Computed values

LaYGe3 [#63] | r²SCAN | ρ_calc 6.30 g/cm3 | energy relative to the most stable decomposition products 41 meV/atom | cohesive energy 4.76 eV atom⁻¹ | DOS(EF) 0.54 per eV per atom
NaCrF3 [#62] | r2SCAN+U | atomic volume 12.7 A^3/atom
IrTe6Br3 [R-3c] | PBE | ρ_calc 5.65 g/cm3 | energy relative to the most stable decomposition products -41 meV/atom | cohesive energy 2.89 eV atom⁻¹
AuInPb [#216] | r²SCAN | ΔEf -0.16 eV atom⁻¹
ReO3-type aluminum fluoride | r2SCAN+rVV10 | atomic volume 11.6 A^3/atom; vs measured: AlF3 (R-3c): volume = 10.90 Å³/atom (diffraction)
CrMnAs [#216] | r²SCAN | atomic volume 17.7 A^3/atom
CsMgPtF5 [#74] | r²SCAN | ΔEf -2.70 eV atom⁻¹
Ag2PdI6 [#162] | HSE06 | calculated electronic band gap 0.60 eV
MoSi2N4 [#194] | r2SCAN+rVV10 | modulus of elasticity in shear 99 GPa | Young's modulus E 240 GPa
Ti2Fe2NiSi [Ama2] | r²SCAN | ρ_calc 6.36 g/cm3 | cohesive energy 5.14 eV atom⁻¹ | DOS(EF) 0.929 per eV per atom
garnet-type Na3Sc2V3O12 | DD-r2SCANH | calculated electronic band gap 6.00 eV
beta-yttrium fluorosulfide | r²SCAN | ρ_calc 3.92 g/cm3 | energy relative to the most stable decomposition products 40 meV/atom | cohesive energy 5.96 eV atom⁻¹; vs measured: density = 3.97 g/cm³ (hexagonal β, X-ray density)
MoSi2O5(AsO4) [#37] | HSE06 | ΔEf -2.15 eV atom⁻¹
CuScCl4 [#63] | r²SCAN | total magnetic moment per atom 0.00 μ_B/atom
GdMoC2 [#62] | LDA | total magnetic moment per atom 0.00 μ_B/atom
wolframite-type gallium niobate | r²SCAN | atomic volume 10.6 A^3/atom; vs measured: GaNbO4 (C2): volume = 12.59 Å³/atom (diffraction)
UPt2GaSi [P4/nmm], temperature: 1200 | PET-OMat, by classical dynamics at 300 K | coefficient of linear thermal expansion (CLTE) at 300 K from MD simulations using a universal machine-learning potential 15.1 ppm/K
Li9BN4 [#12] | derived from the RPA on formation and cohesion (on PBEsol's orbitals) | formation energy per nitrogen atom in the random phase approximation -2.09 eV
KSr2Ta3O10 [#123] | HSE06 | atomic volume 14.7 A^3/atom
RbMn3ScTe5 [#4] | r2SCAN+rVV10 | ρ_calc 5.11 g/cm3 | energy relative to the most stable decomposition products 57 meV/atom | cohesive energy 3.68 eV atom⁻¹
AgO2 [#136] | PBE | total magnetic moment per atom 0.00 μ_B/atom
Ce2MgOs [#123] | r²SCAN | ΔEf -0.09 eV atom⁻¹
Ti5Ta2B10N2 [R-3m] | r²SCAN | ρ_calc 7.23 g/cm3 | energy relative to the most stable decomposition products 47 meV/atom | cohesive energy 6.99 eV atom⁻¹ | DOS(EF) 0.28 per eV per atom
Ta2CrCAs [#63] | r²SCAN | maximum atomic magnetic moment μ_max 2.16 μ_B | Js 0.00 T | absolute value of the spin polarization at EF 0.0 % | energy of the lowest non-ferromagnetic order relative to the ferromagnetic state -85 meV per magnetic atom